formula, symmetry, system, observed, functional, result
CdZnSSe, P3m1, -, "Cd0.5Zn0.5S0.5Se0.5 (wurtzite, P63mc): band gap = 2.43 eV (film, 300 K, optical transmission)", GW (G0W0@PBE), computed Eg 1.69 eV
ZnSiO3, Ibam, -2% biaxial strain in the (100) plane, -, MACE-MPA-0 (machine-learned potential), E(ε) − E(0) 4.841 meV atom⁻¹; mean in-plane stress σ∥ (positive = tensile) -2.527 GPa
MgHg3Zn2Te6, P3m1, -, -, DFT (PBEsol), ΔEf -0.31 eV per atom
AlGaN2, P3m1, -, "Al0.5Ga0.5N (alloy, P63mc): electronic permittivity = 4.4 (film, in the basal plane, infrared ellipsometry)", DFT (PBEsol), direction-averaged optical dielectric constant 5.235; static refractive index n(0) averaged over directions 2.288; birefringence n∥ − n⊥ relative to the optic axis 0.037